Computed values

| formula | space group | expt. | method | result |
|---|---|---|---|---|
| C15 YFe2 | Fd-3m | ordered moment = 1.77 μB (MgCu2 type, for Fe) | r2SCAN0 | Y spin moment 0.79 μB; Fe spin moment 3.12 μB |
| Y2Fe14B | P42/mnm | ordered moment = 2.8 μB (for Fe, 4.2 K, 8j1 site, neutron diffraction) | r2SCAN+rVV10 | Y spin moment 0.38 μB; Fe spin moment 2.95 μB; B spin moment 0.24 μB |
| rhombohedral Fe$_{3}$Y | R-3m | ordered moment = 1.77 μB (polycrystal, for Fe, 2 K, mean over Fe sites) | r²SCAN | Y spin moment 0.52 μB; Fe spin moment 2.70 μB |
| hcp yttrium | - | - | LDA | Y spin moment 0.00 μB |